Q: What does WC give for CdZnSe2 [P-4m2]?
A: The atomic volume is 25.1 Å^3/atom.

Q: What does r2SCAN give for YAuGe [P63mc]?
A: The atomic volume is 20.9 Å^3/atom.
When it is measured, the volume is 20.52 Å³/atom (diffraction).

Task: estimate the PET-OMAD-S (machine-learned potential) result for antifluorite Li2Te [Fm-3m, no. 225].
Answer: bulk modulus B0 28 GPa

Q: What does rVV10 give for B2 CoAl [Pm-3m] (-0.5% biaxial strain in the (001) plane)?
A: The DOS within ~0.2 eV of EF is 0.436 states/eV per atom, the average band velocity magnitude at EF is 2.798 10⁵ m/s, the direction-averaged Drude plasma frequency is 3.939 eV, the free-carrier plasma energy in the ab plane is 3.911 eV, the unscreened plasma frequency along c is 3.995 eV and the direction-averaged ρλ is 17.38 10⁻¹⁶ Ω m².

Q: What does MS2 give for cubic Na3Sb?
A: The harmonic average of the effective mass of holes over crystal directions is 0.260 m_0.

Task: estimate the PBE+D3 result for rock-salt LaSb [Fm-3m] (-2% biaxial strain in the (001) plane).
Answer: ρλ along the c-axis 90.65 10⁻¹⁶ Ω m²

Q: What does PBEsol give for AlBNAs [R3m, no. 160] (at 2 GPa)?
A: The atomic volume is 12.2 Å^3/atom.

Task: estimate the PBEsol result for ZnSe.
Answer: atomic volume 22.4 Å^3/atom
As measured, it has a volume of 22.55 Å³/atom (diffraction).

Task: estimate the PBEsol+D3(BJ) result for Hg2SeTe [P-4m2] (on the lattice of Cd2SeTe).
Answer: calculated energy band gap 0.00 eV

Task: estimate the LDA result for cubic Laves phase NaAu2.
Answer: DOS within ~0.2 eV of EF 0.228 states/eV per atom

Task: estimate the PBEsol result for ZnO (+2.25% uniaxial strain along [0001]).
Answer: vt (polycrystal) 2.679 km/s and elastic Debye temperature θD 394.1 K
Experiment gives unstrained ZnO (wurtzite, P63mc) a transverse speed of sound of 2945 m/s and a Debye temperature of 416 K (calorimetric, low-temperature limit).

Q: What does LDA give for anatase HfO2?
A: The calculated energy band gap is 4.32 eV.
When HfO2 (monoclinic, P21/c) is measured, the band gap is 5.7 eV.